Simulation summary

## monoclinic Hg1 S4 Se2 Zn5 in Cm
SevenNet-0+D3(BJ) (machine-learned potential) results
softest optical mode frequency at q = 0 (negative if unstable): 33.03 1/cm

## alpha-NaAlO2 in R-3m, -0.5% uniaxial strain along [1-100]
PBE results
remark: without LO-TO splitting
maximum zone-center phonon frequency (no LO-TO splitting): 654 1/cm

## rhombohedral ordered Mg<sub>0.6</sub>Zn<sub>0.4</sub>O in R-3m, -4.5% biaxial strain in the (0001) plane
MACE-MPA-0+D3(BJ) (machine-learned potential) results
strain energy per atom: 46.41 meV atom⁻¹
half-trace of the in-plane stress tensor (compression negative): -18.44 GPa

## trigonal ordered In<sub>0.5</sub>Ga<sub>0.5</sub>P<sub>0.5</sub>Sb<sub>0.5</sub> in P3m1
PET-MAD-S 1.6 (machine-learned potential) results
average volume per atom: 27.2 Å³/atom

## K2NiF4-type strontium orthotitanate, -1% biaxial strain in the (110) plane
PBE results
remark: without LO-TO splitting
maximum zone-center phonon frequency (no LO-TO splitting): 554 1/cm
measured: unstrained Sr2TiO4 (I4/mmm): highest zone-centre phonon 578 cm⁻¹ (powder, Raman)

## GaS in Fm-3m
PBE+D3(BJ) results
near-Fermi-level density of states (DOS, window half-width ≈ 0.2 eV): 0.416 states/eV per atom
⟨v<sub>F</sub>⟩: 8.744 10⁵ m/s

## trigonal ordered CdS<sub>0.5</sub>Se<sub>0.5</sub> in P3m1, -4.5% biaxial strain in the (0001) plane
LDA results
remark: without LO-TO splitting
maximum zone-center phonon frequency (no LO-TO splitting): 295 1/cm

## LaBrCl2 in Pm
r2SCAN results
average volume per atom: 28.3 Å³/atom

## bcc iron, -2.4% uniaxial strain along [001]
PBE results
near-Fermi-level density of states (DOS, window half-width ≈ 0.2 eV): 0.928 states/eV per atom
⟨v<sub>F</sub>⟩: 4.226 10⁵ m/s
spin polarization near E<sub>F</sub>: 44.46 %
largest atomic spin magnetic moment: 2.114 μB
measured: unstrained Fe (bcc, Im-3m): ordered moment 2.22 μB (for Fe, polarised neutron diffraction)

## tetragonal Al1 Bi2 O6 Sc1 in P4/mmm
PBEsol results
remark: doubtful
hole eff. mass (directional harmonic avg.): 1.399 mₑ

## rhombohedral ordered Zn<sub>0.5</sub>Cd<sub>0.5</sub>Ga<sub>0.5</sub>Al<sub>1.5</sub>O<sub>4</sub> in R3m, -1.5% biaxial strain in the (0001) plane
r2SCAN results
calculated E<sub>g</sub>: 3.57 eV

## monoclinic ordered Ga<sub>0.75</sub>In<sub>0.25</sub>As in Cm
MACE-MPA-0 (machine-learned potential) results
E<sub>form</sub>: -0.31 eV per atom

## orthorhombic Ge1 O6 Si2 in C222, at 9 GPa
PBE0 results
calculated minimum vertical band gap: 7.317 eV

## tetragonal Cs2 I6 Pb1 Sn1 in P4/m
PET-OMat-S (machine-learned potential) results
elastic stiffness c44: 4.52 GPa

## orthorhombic As2 Ga3 P1 in Pmm2
GFN1-xTB (tight binding) results
energy difference ΔE with respect to the Pmn21 ordered configuration: -3.031 meV atom⁻¹

## α-silicon nitride, -3% biaxial strain in the (0001) plane, other dimensions held
GFN1-xTB (tight binding) results
strain energy per atom: 29.14 meV atom⁻¹
half-trace of the in-plane stress tensor (compression negative): -14.30 GPa